First-principles data

| Compound | Space group | Case | Theory | Remark | Result | experiment |
|---|---|---|---|---|---|---|
| Sn4CdHg3Se8 | R3m | - | BEEF-vdW | - | formation enthalpy -0.20 eV atom⁻¹ | - |
| InIrZrMg | #216 | (110) slab, 4.6 Å film | MACE-MPA-0 (machine-learned potential) | - | surface formation energy 1.02 J m-2 | - |
| VZrSe4 | #10 | As on the Se site (next to 1 V and 2 Zr), 12.5% As | PBEsol+DMFT | - | largest long-lived d-shell local moment in the paramagnetic state 1.110 μ_B; highest instantaneous on-site magnetic moment of the d electrons 2.048 μ_B | - |
| GaZnCu2Y4 | #166 | neutral Ga antisite on the Y site (next to 4 Cu, 1 Ga and 3 Zn), 32-atom cell, from the pure elements | hybrid DFT (HSE06) | doubtful: it includes the strain energy of another functional's geometry | defect formation energy 0.69 eV | - |
| TaHf2Si2 | #127 | (100) slab, 16.9 Å film | r2SCAN+rVV10 | - | surface formation energy 3.06 J m-2 | - |
| CrCoAs2 | #31 | - | PBEsol+SOC | - | magnetic moment 0.73 μ_B/atom | - |
| TaMoS3Se | R3m | neutral Se-on-S antisite (site 2 of 3), 24-atom cell | r2SCAN+D3(BJ) | doubtful: the cells may differ in a second way, such as a distortion that only some of them made, so their differences needn't come from the stated change | DOS within ~0.4 eV of EF 0.325 states/eV per atom | - |
| Zn2HgBe3Te6 | #156 | neutral Te vacancy (next to 3 Be and 1 Zn), 36-atom cell, from the pure elements | DFT (PBEsol) | - | defect formation energy 3.70 eV | - |
| Ga6P3As2Sb | #25 | - | DD-PBE0 | - | computed max. energy gap near EF 0.948 eV; computed energy of the lowest unoccupied state relative to the highest occupied state 0.948 eV | - |
| YS2 | #12 | (010) slab, 8.5 Å film | r2SCAN+SOC | doubtful: it includes the strain energy of another functional's geometry | surface formation energy 0.76 J m-2 | - |
| Y3PdCu2 | P4/mmm | (110) surface, 4.9 Å film | r2SCAN+rVV10 | - | DOS within ~0.2 eV of EF 0.889 states/eV per atom | - |
| MnBaS2O8 | #150 | neutral Mn antisite on the S site, 36-atom cell | DFT (PBEsol) | - | computed energy of the lowest unoccupied state relative to the highest occupied state 0.000 eV | - |
| PrPd3S4 | Pm-3n | - | PBEsol+SOC | - | DOS within ~0.4 eV of EF 0.843 states/eV per atom; maximum spin magnetic moment on a single atom 1.823 μ_B; magnitude of the largest atomic orbital magnetic moment 1.254 μ_B | - |
| WTi2CaO8 | #12 | (100) slab, 3.5 Å film | DFT (r2SCAN) | - | surface formation energy 1.59 J m-2 | - |
| TaCs2Cl6 | #164 | - | DFT (r2SCAN) | - | V/N 30.2 Å³ per atom | TaCs2Cl6 (Fm-3m): volume 30.10 Å³/atom (200 K, diffraction) |
| ScSb5Se3Te6 | #1 | - | evGW0@r2SCAN | - | computed max. energy gap near EF 0.757 eV; computed energy of the lowest unoccupied state relative to the highest occupied state 0.757 eV | - |
| InPt4Fe3 | #47 | - | OFR2 | - | magnetic moment 1.27 μ_B/atom | - |
| Zr3Hf2N4 | #164 | (10-10) slab, 8.3 Å film | hybrid DFT (HSE06) | doubtful: it includes the strain energy of another functional's geometry | surface formation energy 2.52 J m-2 | - |
| Mn4NbP2 | #136 | (100) slab, 10.0 Å film | PBEsol+DMFT | - | largest long-lived d-shell local moment in the paramagnetic state 3.353 μ_B; highest instantaneous on-site magnetic moment of the d electrons 3.557 μ_B | - |
| Ni3MgCaO8 | #8 | - | SevenNet-0 (machine-learned potential) | - | compression modulus 100 GPa | - |
| Cs2Ga2As2O | C2/m | (110) surface, 7.6 Å film | DFT (r2SCAN) | - | surface formation energy 0.34 J m-2 | - |
| Ni3TlO6 | #12 | (010) slab, 16.9 Å film | DFT (PBEsol) | doubtful | surface formation energy 1.08 J m-2 | - |
| Al6IrSi2 | #189 | (10-10) slab, 11.5 Å film | DFT (r2SCAN) | - | average nearest-neighbour interatomic distance 2.496 Å; slab thickness d between the centres of the outermost atoms 9.812 Å; minimum distance between any two atoms 2.426 Å | - |
| CoHfGe | #62 | (001) slab, 7.1 Å film | vdW-DF-C09 | doubtful: it includes the strain energy of another functional's geometry | surface formation energy 2.73 J m-2 | - |
| Y5SiSe4 | #87 | (100) slab, 13.6 Å film | hybrid DFT (HSE06) | doubtful: it includes the strain energy of another functional's geometry | surface formation energy 0.97 J m-2 | - |
| SnSb11 | P3m1 | neutral Sn vacancy, 48-atom cell, Sb-rich | PET-OMat-S (machine-learned potential) | - | defect formation energy 1.35 eV | - |
| BiSbSeTe2 | #166 | freestanding sheet, 1 layer | HSE06+D3(BJ) | doubtful | electron affinity χ 4.30 eV | - |
| IrNiSn4 | P4/mmm | (101) surface, 14.5 Å film | hybrid DFT (HSE06) | - | work function Φ 4.33 eV | - |
| TiTa | Cmmm | (100) surface, 6.9 Å film | DFT (r2SCAN) | - | computed band-gap energy 0.00 eV | - |
| ScY4As5 | #87 | Ca on the Sc site, 1 in 4 | DFT (PBEsol) | - | energy of substitution 0.67 eV | - |
| ordered In0.75Al0.25Sb0.25As0.75 | #38 | - | DFT (r2SCAN) | doubtful: the gap is so narrow that the bands may be inverted | hole effective mass (harmonic mean over directions) 0.077 mₑ | - |
| ordered Cd0.5Hg0.5S | #156 | Bi on the S site (next to 4 Cd), 1 in 16 | DFT (r2SCAN) | doubtful: the moment doesn't fit the electron count, so bands are partly filled on this k-mesh | M_tot per cell 0.685 μ_B; maximum spin magnetic moment on a single atom 0.221 μ_B | - |